| compound | symmetry | case | theory | remark | result | measured |
|---|---|---|---|---|---|---|
| Nb3TaP4 | C2 | - | DFT-PBEsol | - | cell parameter a 4.694 Å; b 11.28 Å; c-axis length 4.694 Å; density 7.800 g/cc; avg. NN distance r_NN 2.515 Å; conventional unit-cell parameter β 90.09 ° | - |
| W4Se7Te | P3m1 | (0001) biaxial strain, ε = +2% | PET-OMAD-S+D3(BJ) (machine-learned potential) | - | average volume per atom 19.9 Å³ per atom | - |
| SnGeSi4N8 | Pm | [001] axis strained uniaxially by -1.5% | GFN1-xTB (tight binding) | - | theoretical direct gap E_g,dir 1.845 eV | - |
| rock-salt BaS | Fm-3m | - | DFT-PBE | - | average volume per atom 33.4 Å³ per atom | volume = 32.58 Å³/atom (diffraction) |
| Mg2SnGeO6 | R3 | - | DFT-PBE | - | average electron effective mass 0.31 m0 | - |
| GeSb2Se2Te2 | R-3m | at 3 GPa | DFT-PBEsol | - | volumetric change -4.602 % | - |
| BAl3Sb4 | Pmm2 | at 1.5 GPa | DFT-PBEsol | - | mean density of states in a window of roughly ±0.2 eV centred on E_F 0.283 states/eV per atom | - |
| SnS2 | P63/mmc | - | DFT (LDA) | doubtful | mean density of states in a window of roughly ±0.2 eV centred on E_F 0.208 states/eV per atom | - |
| TaRuSn2O6 | Fm-3m | - | SevenNet-l3i5 (machine-learned potential) | - | average volume per atom 13.0 Å³ per atom | - |
| rock-salt tin(II) selenide | Fm-3m | - | DFT-r2SCAN | - | arithmetic mean of the Voigt and Reuss shear moduli 32.23 GPa; modulus of elasticity (Hill average) 80.49 GPa; elastic tensor component C11 136.3 GPa; elastic tensor component C12 11.90 GPa; elastic tensor component C44 20.08 GPa; Poisson's ratio (Voigt–Reuss–Hill average) 0.249 | SnSe (α, Pnma): shear modulus = 16 GPa, Young's modulus = 39 GPa, Poisson's ratio = 0.22 |
| Sn4GeS3Te2 | Cm | +3% uniaxial strain along [010] | DFT-PBEsol | - | cell parameter a 7.143 Å; b 4.283 Å; c-axis length 17.07 Å; density 5.786 g/cc; avg. NN distance r_NN 2.848 Å; minimum first-shell coordination distance d_min of Te 2.892 Å | - |
| MnFeSSe | R3m | - | DFT-PBEsol | - | magnetization M 1.24 μ_B/atom | - |